DFT results

## orthorhombic InS (Pnnm), (001) surface, 7.9 Å film
HSE06@PBE results
calculated smallest direct gap: 2.043 eV
lab value: bulk InS (orthorhombic, Pnnm): smallest direct gap 2.58 eV (single crystal, 10 K, optical absorption)

## rock-salt AlAs (Fm-3m), (001) surface, 13.1 Å film
r2SCAN results
mean nearest-neighbor separation: 2.579 angstrom
vertical distance between the film's topmost and bottommost nuclei: 10.71 angstrom
smallest interatomic separation: 2.541 angstrom

## In6PAs3Sb2 (P3m1), Hg substituting for In (site 1 of 6), 16.7% Hg
PBEsol results
N(E) within ~0.4 eV of EF: 0.507 states/eV per atom

## ordered Ga0.5Al0.5P(11-20) surface (No. 160), 7.8 Å slab
PBE results
surface energy σ: 0.81 J/m^2